Computed values

## B1 YN, under biaxial strain of +1.6% in the (110) plane
r2SCAN results
lowest zone-center optical phonon frequency (negative if imaginary): 149.0 1/cm

## Ac2HfN2S2 (I4/mmm), +1.5% uniaxial strain along [001]
MN15-L results
calculated minimum direct band gap: 1.391 eV

## Mo₃Co₃Ni₂ (Pmm2, No. 25)
PBEsol+DMFT results
highest long-lived on-site d-electron moment in the paramagnetic (PM) phase: 0.767 μB
largest instantaneous d-shell magnetic moment: 1.784 μB
quasiparticle mass enhancement 1/Z: 1.974

## UPtP₂ (P4/nmm, No. 129)
LDA results
total magnetic moment per atom: 0.12 μB/atom

## delafossite PtCoO₂, -1.5% axial strain in the [0001] direction
PET-OMAD-S (machine-learned potential) results
volume per atom: 10.0 Å^3/atom

## Sc₄Pd₄SnPb (P4/mbm, No. 127)
PBEsol results
volume per atom: 18.8 Å^3/atom

## YTaN₂O (P4mm, No. 99), under 10 GPa pressure
LAK results
calculated minimum direct band gap: 1.908 eV
measured: YTaN2O (alloy, Pnma) at ambient pressure: band gap 2.1 eV (diffuse reflectance)

## CrFeH (Pmma, No. 51), under biaxial strain of -0.75% in the (100) plane
GAM results
volume per atom: 7.7 Å^3/atom

## TaAlGe (Cmcm, No. 63)
PBEsol results
calculated band-gap energy: 0.00 eV

## FeNb2S6 (Cm), +1.6% uniaxial strain along [010]
LDA results
electron effective mass m*: 0.49 m0

## NbGe₂ (I4/mmm, No. 139), under biaxial strain of +0.75% in the (001) plane
r2SCAN results
(001) out-of-plane strain: -0.321 %

## HfWSe4 (P-3m1)
rVV10 results
bulk modulus: 39 GPa

## SrMnAgP (P4/nmm, No. 129)
PBEsol results
N(E) within ~0.2 eV of E_F: 0.518 states/eV per atom
spin polarization around the Fermi energy: -9.70 %
G_H: 27.28 GPa
aggregate Young's modulus Y (VRH): 72.57 GPa
elastic stiffness constant C11: 129.8 GPa
elastic stiffness constant C12: 81.26 GPa

## InAlTeSe₂ (Cm, No. 8)
rVV10 results
remark: doubtful: the gap is so narrow that the bands may be inverted
electron effective mass m*: 0.10 m0

## Ni₂Pd₂Au₃In₂ (P-1, No. 2), P-1 configuration, 57% heteroatomic pairs
r2SCAN results
calculated band-gap energy: 0.00 eV

## SnSiO₄ (P312, No. 149), (0001) plane strained biaxially by +3%, remaining dimensions unchanged
PBEsol results
electron effective mass m*: 0.63 m0

## Cs₂Te₃ (Cmc2₁, No. 36), +2% axial strain in the [100] direction
AM05 results
hole eff. mass (directional harmonic avg.): 1.213 m0

## W2Mo2CrN5 (P3m1), P3m1 order with 4% unlike pairs
r2SCAN results
volume per atom: 9.8 Å^3/atom

## Ca₂Ni₃CuSnSi (P3m1, No. 156)
PBEsol results
elastic stiffness constant C33: 91.78 GPa
elastic stiffness constant C44: 20.80 GPa
ν (Hill average): 0.277
v_L (polycrystal): 4.758 km s⁻¹
transverse acoustic velocity v_T in polycrystalline form: 2.643 km s⁻¹
Debye temperature from elastic constants: 333.4 K

## Mg₅CuIn (P4/mmm, No. 123)
PBEsol results
bulk modulus: 48 GPa

## alpha-PbO2-type GeO₂
evGW@r²SCAN results
calculated minimum direct band gap: 5.187 eV
measured: GeO2 (rutile, P42/mnm): band gap 4.68 eV

## CaFe₇O₁₂ (Im-3, No. 204)
optPBE-vdW results
remark: not the ground state
reflectance at 589 nm: 35.76 %
refractive index at a wavelength of 589 nm: 2.635
589 nm extinction coefficient: 1.787
refractive index at a wavelength of 193 nm: 1.315
193 nm extinction coefficient: 1.467

## InN
PBEsol results
G_H: 53.95 GPa
aggregate Young's modulus Y (VRH): 142.8 GPa
elastic stiffness constant C11: 214.3 GPa
elastic stiffness constant C12: 106.3 GPa
elastic stiffness constant C13: 88.13 GPa
elastic stiffness constant C33: 221.5 GPa
measured: C12 104 GPa (298 K); InN (P63mc): C11 225 GPa (film, grazing-incidence inelastic x-ray scattering), C13 108 GPa (film, grazing-incidence inelastic x-ray scattering), C33 265 GPa (film, grazing-incidence inelastic x-ray scattering)

## Cu₄Al₄Se₇S (Imm2, No. 44)
WC results
hole eff. mass (directional harmonic avg.): 0.381 m0